When antifluorite Mg2Sn in Fm-3m, no. 225 is calculated with PBE0, the ΔHf is -0.3 eV/atom. When it is measured, the formation enthalpy is -76.57 kJ/mol.
When BeI2 in I41/acd, no. 142 is calculated with HSE06, corrected for spin-orbit coupling (remark: it relaxed far from the starting structure), the calculated E_gap is 4.9 eV.
We ran HSE06 on rock-salt BaS in Fm-3m and found that its calculated E_gap is 3.1 eV. When BaS (Fm-3m) is measured, the band gap is 4.0 eV.
We ran G0W0 from r²SCAN on Cs2ZnSn3Se8 in P212121, no. 19 (using the r2SCAN-rVV10 relaxed structure) and found that its calculated E_gap is 2.5 eV. When it is measured, the band gap is 2.12 eV (orthorhombic).
We ran revPBE on CsCl-type TlI in Pm-3m and found that its calculated E_gap is 2.1 eV. In the lab, TlI (Cmcm) shows a band gap of 2.87 eV (single crystal, 2 K, polarised reflectance).
When livingstonite (HgSb4S8) is calculated with GGA-PBEsol, the volume per atom is 23 Å³/atom. When it is measured, the volume is 24.23 Å³/atom (diffraction).
We ran GGA-PBEsol on CoGa3 in P42/mnm and found that its ΔHf is -0.3 eV/atom. Measurements on it find a formation enthalpy of -118 kJ/mol (give or take 0.023, by high-temperature direct synthesis calorimetry).
When Mo5Ge3 in P63/mcm, no. 193 is calculated with LAK, the a-axis lattice constant is 7.520 angstrom and the c lattice constant is 5.164 angstrom.
We ran r²SCANh on rutile MgF2 in P42/mnm and found that its volume per atom is 11 Å³/atom. Measurements on it find a volume of 10.87 Å³/atom (diffraction).
We ran r²SCAN on β-FeB and found that its bulk elastic modulus is 237 GPa. When it is measured, the bulk modulus is 248 GPa (powder, X-ray diffraction in a diamond anvil cell to 24 GPa).
When MnI2 in P-3m1 is calculated with rev-vdW-DF2, the volume per atom is 33 Å³/atom.
We ran vdW-DF-cx on tetragonal PbTiO3 in P4mm, no. 99 and found that its calculated E_gap is 1.7 eV.
We ran RPBE on SrAuSi3 in I4mm, no. 107 and found that its P-wave velocity is 4.56 km s⁻¹, its vT is 2.50 km s⁻¹ and its Debye characteristic temperature is 303 K. Measurements on it find a Debye temperature of 410 K (BaNiSn3 type, polycrystal, calorimetric, specific heat).
When Heusler Ru2TiSn in Fm-3m is calculated with vdW-DF2, the a-axis lattice constant is 6.438 angstrom.
We ran PBE0 on perovskite RbMnF3 in Pm-3m and found that its calculated minimum direct band gap is 6.32 eV.
We ran rVV10 on IrS2 in Pnma and found that its a-axis lattice constant is 20.252 angstrom, its b is 3.636 angstrom and its c lattice constant is 5.736 angstrom. In experiments on IrS2 (Pnma), a = 19.791, b = 3.567, c = 5.624 Å (diffraction, on the paper's own axes).